DFT results

Formula  Space group  Case  Method  Remark  Magnetization M [μ_B/atom]  measured
TiPt3SSe7  P3m1  -  r²SCAN+D3(BJ)-ATM  -  0.01  -
K2Bi2Cr2O7  C2/m  -  r²SCAN  -  0.00  -
Nb3TiO8  C2/m  -1.5% biaxial strain in the (001) plane  GGA-PBE  doubtful  0.02  -
MnPd  P-6m2  -  GGA-PBEsol  not the ground state  2.08  -
Fe4Ni  Fmmm  -1.5% biaxial strain in the (001) plane  LDA  -  1.66  unstrained Fe0.8Ni0.2 (alloy): saturation moment per atom = 2.22 μB
Ruddlesden-Popper La2CoO4  I4/mmm  -  GGA-PBE  -  0.23  -
FePd  R-3m  -  GGA-PBEsol  -  1.59  Fe0.5Pd0.5 (alloy, Fm-3m): saturation moment per atom = 1.586 μB
Mn3Co3Ge2  Amm2  -  PW91  -  1.03  -
FeGa2Te4  P-42m  -  GGA-PBEsol  not the ground state  0.55  -
VOBr  -  2D sheet, +2% biaxial strain in its plane  r²SCAN  -  0.67  -
MnBr2  C2/m  +1.6% biaxial strain in the (001) plane, other dimensions held  r²SCAN+rVV10  -  0.00  -
Fe3Co4Mn5  Pmmm  -  GGA-PBE  doubtful  0.40  -
MnFePd6  P4/mmm  -  LDA  -  1.08  -
Ag3CoO3  P42/mnm  -  PBE+U  -  0.00  -
VPt2Se6  C2/m  -4.5% biaxial strain in the (001) plane, other dimensions held  PBE+rVV10L  -  0.15  -
CoNiCu2  P3m1  -1% biaxial strain in the (0001) plane  LDA  -  0.54  -
FeBiCl  Pmn21  -  GGA-PBEsol  -  0.79  -
spinel ZnCr2O4  -  spins alternating (001) planes  GGA-PBEsol  -  0.00  -
Mn3Fe4Co  C2/m  -  GGA-PBE  -  1.69  -
MnFe3  R-3m  +1% biaxial strain in the (11-20) plane, other dimensions held  GGA-PBEsol  -  1.80  -
MnFePtPd  P4mm  on the lattice of MnFePtNi  GGA-PBEsol  -  1.73  -
Fe2Au3  I4/mmm  -  GGA-PBE  -  1.19  -
NbFeB  P-62m  -  revPBE  doubtful  0.06  -
Fe3Hf2Si2P2  Cmce  -  GGA-PBE  -  0.00  -
VS2  P-3m1  on the lattice of HfS2  PBE+D3(BJ)  -  0.34  -
Co2PtNi  Pmmm  -  GGA-PBEsol  -  1.15  -
FeMn3Zn4  P4/mmm  +2% biaxial strain in the (001) plane  GGA-PBE  -  1.34  -
Mn3Ga2Al10  Cm  -  GGA-PBE  -  0.04  -
TaReSe4  P-6m2  -  r²SCAN  -  0.09  -
MnPt  P4/mmm  -  r²SCAN  not the ground state  2.27  -
NiCu9  P-6m2  -1% uniaxial strain along [11-20]  GGA-PBEsol  -  0.00  -
Ni7Ru  Fm-3m  -  AM05  doubtful  0.47  -